Simulation summary

Within DFT-r2SCAN, O₅PbSr₄ in No. 87 is found to have a conduction-band density of states effective mass of 3.295 mₑ, an electron effective mass in the lightest direction of 0.181 mₑ, a largest principal value of the conduction-band effective mass tensor of 9.00 mₑ, a vertical energy gap from the conduction band edge to the next band up of 0.74 eV, a density of states effective mass of holes mdh of 4.26 mₑ and an effective hole mass mh* along the direction of smallest mass of 0.212 mₑ. Within r2SCAN+D4, AgAuTe in No. 63 is found to have a magnetic moment of 0.0 μB per atom. Within DFT-r2SCAN, RaS₈Zr₄ in No. 160 is found to have a magnetic moment of 0.0 μB per atom. CaLa₂Si₂Te₂ in No. 164 was studied in DFT-r2SCAN, where its r2SCAN resistivity of a square wire of width 8 nm at 300 K equals 51.4 μΩ-cm. Na2S in Pnma (temperature: 300) was studied in Boltzmann equation in PET-MAD (on a structure that the potential relaxed and DFT didn't), where its cutoff MFP giving half of the total lattice thermal conductivity at 300 K by the BTE with a machine-learned force field equals 2.9 nm. MgAl2Te4 in I-42m was studied in r2SCAN+rVV10, where its magnetic moment equals 0.0 μB per atom. Within r2SCAN, at 0 K, by one route, Cd₂IP in No. 33 is found to have a Ps of 0.2 μC cm⁻². Within DFT-r2SCAN, BiSbTe2 in P3m1 is found to have an atomic volume of 35 A^3/atom. Within r2SCAN+rVV10, CrVO4-type O₄PTi is found to have an atomic volume of 11 A^3/atom. Experimentally, it has a volume of 11.09 Å³/atom (diffraction). Ga₂Ho in No. 191 was studied in phonons alone in r2SCAN, at 300 K, where its electron MFP at 300 K from r²SCAN equals 5.5 nm. L12 Ag₃Mg was studied in anisotropic Eliashberg theory in PBEsol, where its anisotropic Eliashberg Tc equals 0.0 K. AsInTe₃ in No. 160 was studied in r2SCAN+rVV10, where its atomic volume equals 30 A^3/atom. Hf₆NiSi₂ in No. 189 was studied in DFT-r2SCAN, where its heat of formation equals -0.6 eV atom⁻¹. Ba₂N₂Te in No. 12 was studied in r2SCAN+D3, where its heat of formation equals -1.2 eV atom⁻¹. Within DFT-r2SCAN, ilmenite-type O₃SiZn is found to have an isotopically pure average lattice thermal conductivity at 300 K (r2SCAN, BTE) of 12.91 W/(m·K) and a four-phonon scattering fraction for heat-carrying modes at 300 K from the Boltzmann transport equation with r2SCAN of 8 %. O₆Pb₂SbSc in No. 149 was studied in a calculation of effective masses (r2SCAN on HSE06's structure, without spin-orbit coupling), where its r²SCAN mean hole effective mass mh* equals 1.24 mₑ, its conduction-band density of states effective mass equals 0.59 mₑ, its electron effective mass in the lightest direction equals 0.51 mₑ, its largest principal value of the conduction-band effective mass tensor equals 0.67 mₑ, its vertical energy gap from the conduction band edge to the next band up equals 1.56 eV and its density of states effective mass of holes mdh equals 1.20 mₑ. Within DFT-r2SCAN, AgAu₂Br₃ in No. 67 is found to have a conduction-band density of states effective mass of 0.50 mₑ, an electron effective mass in the lightest direction of 0.40 mₑ, a largest principal value of the conduction-band effective mass tensor of 0.68 mₑ, a vertical energy gap from the conduction band edge to the next band up of 1.00 eV, a density of states effective mass of holes mdh of 0.54 mₑ and an effective hole mass mh* along the direction of smallest mass of 0.36 mₑ. Au₂I₃Li in No. 20 was studied in r2SCAN+rVV10, where its magnetic moment equals 0.0 μB per atom. Within DFT-r2SCAN, Ag₆NaPd in No. 225 (wavelength: 633, thickness: 10) is found to have a metric chroma (C*) of 7, a fraction of incident solar radiation absorbed by a flat surface of 20 %, a visible light transmittance of a film 10 nm thick of 46 %, a width of the energy window where the principal components of Re ε differ in sign of 0.00 eV and an absolute reflectance anisotropy between polarizations at 633 nm of 0 points. ThNF in P4/nmm (temperature: 300) was studied in DFT-PBEsol, where its proportion of heat-carrying phonon scattering caused by 4-phonon interactions at 300 K (Peierls-Boltzmann equation, DFT-PBEsol) equals 7 % and its MFP above which phonons contribute half of κL at 300 K from the Boltzmann transport equation with PBEsol equals 7.6 nm. Within r2SCAN+rVV10, AgBaO₉P₃ in No. 19 is found to have a largest Brillouin scattering figure of merit n⁷p²/ρv of 154 10⁻⁹ m² s/kg, a dn_avg/dP of 12.55 10⁻³ per GPa, a max. stress optical coefficient (SOC) of 7.04 per TPa and a highest AO figure of merit for longitudinal acoustic waves of 8.27 10⁻¹⁵ s³/kg. Na₂O₄Te in No. 13 was studied in DFT-r2SCAN, where its high-frequency dielectric constant ε∞ equals 2.65, its frequency of the softest optical mode at the Brillouin-zone center equals 71 1/cm, its highest Γ-point phonon frequency including LO–TO splitting equals 767 1/cm, its lowest polar phonon frequency equals 71 1/cm and its birefringence Δn at zero frequency equals 0.92. Within r2SCAN+rVV10, Hg₃In₂Se₆ in No. 146 is found to have an effective hole mass mh* along the direction of largest mass of 2.32 mₑ, a separation ΔE between the top valence band and the next lower band at the hole band edge of 0.01 eV, a smallest vertical gap to the next band up among states near the conduction band edge of 1.38 eV, a smallest energy separation to the next band among states near the valence band maximum of 0.00 eV, an energy separation between the CBM and the opposite-spin conduction band edge of 0.00 eV and an energy separation between the VBM and the opposite-spin valence band edge of 0.00 eV. InK₂P₂Rb in No. 72 (temperature: 300) was studied in r2SCAN+rVV10, where its four-phonon scattering fraction for heat-carrying modes at 300 K from the Boltzmann transport equation with r2SCAN equals 17 % and its mean free path above which phonons carry half of the heat at 300 K (Boltzmann transport, r²SCAN) equals 7.9 nm. K2ZnO2 in I4/mmm (temperature: 300) was studied in Boltzmann equation in PET-MAD (on a structure that the potential relaxed and DFT didn't), where its directionally averaged lattice contribution to the thermal conductivity at 300 K (MLFF + BTE) equals 2.60 W/(m·K), its maximum directional lattice thermal conductivity κ_lat at T = 300 K (BTE with MLIP force constants) equals 3.20 W/(m·K), its smallest eigenvalue of κ_lat (ML potential, phonon BTE, T = 300 K) equals 2.30 W/(m·K), its lattice thermal conductivity anisotropy ratio κ_max/κ_min at 300 K (BTE, machine-learned potential) equals 1.41, its mean phonon thermal conductivity κph at 300 K for isotopically pure material (Boltzmann transport, machine-learned force field) equals 2.60 W/(m·K) and its phonon ⟨Γ/ω⟩ at 300 K (MLIP, BTE) equals 5.3 %. NiTe₄Ti₂ in No. 12 was studied in r2SCAN+rVV10, where its crystallographic density Dx equals 6.92 g/cc, its energy above the convex hull of competing phases equals 76 meV/atom, its atomisation energy per atom equals 4.20 eV atom⁻¹ and its DOS at the Fermi level equals 0.44 per eV per atom. As₂Ba₂Cd in No. 36 (gap: HSE06, wavelength: 589, thickness: 500) was studied in r2SCAN+rVV10 with independent particles and HSE06's gap, at long wavelengths, where its long-wavelength refractive index (IPA) equals 3.06 and its long-wavelength birefringence in the independent-particle approximation equals 0.017. BrCl₃Ge₂ in No. 156 was studied in optB86b-vdW, where its crystallographic density Dx equals 3.40 g/cc and its energy above the convex hull of competing phases equals 15 meV/atom. Within DFT-HSE06, Al₂CaO₄ in No. 11 is found to have a calculated minimum direct band gap of 6.92 eV, a crystallographic density Dx of 3.64 g/cc and an energy above the convex hull of competing phases of 0 meV/atom. Experimentally, Al2CaO4 (P21/c) has a density of 2.981 g/cm³ (298 K). Within DFT-r2SCAN, FO₂V in No. 1 is found to have an atomic volume of 12 A^3/atom. Within HSE06 with spin-orbit coupling, LaAgCdP2 in P3m1 is found to have a difference between the direct and fundamental band gaps (HSE06+SOC) of 0.39 eV and a SOC-induced band gap narrowing (HSE06) of 0.02 eV. BaBrKTe in No. 156 was studied in vdW-DF-cx, where its heat of formation equals -1.7 eV atom⁻¹.